Calculated properties

1. NbTiAsSe in Pmc21: PBEsol bulk modulus B0 138 GPa
2. AlPO4 (aluminium orthophosphate) in Imma: r2SCAN, under hydrostatic pressure hydrostatic bulk modulus 173 GPa
3. C15 Ni2La, (210) facet, without spin polarization: r²SCAN γ_surf 1.13 J/m²
4. InCuZr in F-43m: r²SCAN ΔE (ZrBeSi-type phase − this phase) 49 meV/atom
5. FeThY2C3 in P4/mmm, (112) facet: r²SCAN γ_surf 1.39 J/m²
6. Fe2ZnS4 in Pc: r²SCAN cell volume per atom 20.9 Å³/atom
7. Cu3VO6 in P-1: r²SCAN cell volume per atom 10.6 Å³/atom
8. LiI (lithium iodide) in P63/mmc: r²SCAN computed Eg 5.11 eV [experiment: LiI (rock salt, Fm-3m): band gap 6.1 eV (mostly low-temperature values)]
9. Zr3SrCS5 in Pbam: r²SCAN magnetization M 0.00 μ_B/atom
10. BeLiP in P4/nmm: AFQMC on cohesion (with the RPA's size correction) auxiliary-field QMC cohesive energy E_coh 3.58 eV per atom, fraction of the cohesive energy due to electron correlation 37 %
11. Ba3Ni3As4 in P2/m: r²SCAN heat of formation -0.79 eV per atom
12. Sc8N5 in R-3m: r²SCAN modulus of rigidity (G) 69.4 GPa, elastic modulus 175 GPa
13. RuFe17Cu12O40 in C2/m, (100) facet: r²SCAN γ_surf 1.21 J/m²
14. LaV3O6 in P21/c: HSE06 magnetization M 0.00 μ_B/atom
15. Fe3LaBaO7 in P21: r2SCAN+U magnetization M 0.00 μ_B/atom
16. CuAl2-type iron distannide: r²SCAN site magnetic moment (max.) 2.50 Bohr magnetons, saturation magnetic polarisation Js 0.00 T, Fermi-level spin polarization magnitude 0.00 %, ferromagnetic stabilization energy relative to the lowest competing magnetic order -63 meV per magnetic atom [experiment: ordered moment 1.7 μB (for Fe, at 5 K)]
17. GeNb4Te8 in Imm2, (103) surface: r²SCAN γ_surf 0.39 J/m²
18. CrV2O6 in Pc: r2SCAN+U magnetization M 0.44 μ_B/atom
19. MnNbSi in P-62m: PBEsol bulk modulus B0 207 GPa
20. Ni4ScSi2 in P42/mnm, (111) facet, without spin polarization: r²SCAN electron work function 4.13 eV
21. SnVTi in P63/mcm: r²SCAN site magnetic moment (max.) 1.83 Bohr magnetons, saturation magnetic polarisation Js 0.00 T, Fermi-level spin polarization magnitude 0.00 %, ferromagnetic stabilization energy relative to the lowest competing magnetic order -168 meV per magnetic atom
22. Ni2CoZrP in Pmm2: r2SCAN+rVV10 density 7.64 g cm⁻³, formation energy with respect to competing phases 42 meV/atom, cohesive energy 5.60 eV per atom, DOS(EF) 0.69 per eV per atom
23. Al2FeCr in Fm-3m: r²SCAN density 5.23 g cm⁻³, formation energy with respect to competing phases 52 meV/atom, cohesive energy 4.02 eV per atom, DOS(EF) 0.44 per eV per atom
24. Cs2Ba3Bi4 in Pnma, (121) surface: r2SCAN+rVV10 γ_surf 0.47 J/m²
25. Hf2GeO2 in I4/mmm: r²SCAN site magnetic moment (max.) 0.05 Bohr magnetons, saturation magnetic polarisation Js 0.05 T, Fermi-level spin polarization magnitude 15 %
26. GaSc2O4 in P21/c: r²SCAN density 4.12 g cm⁻³, formation energy with respect to competing phases 57 meV/atom, cohesive energy 6.38 eV per atom
27. B3O3N in P63/m: HSE06 computed Eg 5.91 eV
28. NbLa3S5 in P4/mmm: r2SCAN+rVV10 density 5.06 g cm⁻³, formation energy with respect to competing phases 341 meV/atom, cohesive energy 5.79 eV per atom, DOS(EF) 0.48 per eV per atom
29. CaAgBi in Pnma, (210) surface: r2SCAN+rVV10 γ_surf 0.66 J/m²
30. Rb2Se2O7 in P1: r²SCAN computed Eg 4.10 eV
31. CoLaSrSbO6 in R3: r2SCAN+U density 6.53 g cm⁻³
32. Sc3Ag6LaKSbO12 in P312, (11-20) facet: r²SCAN γ_surf 0.70 J/m²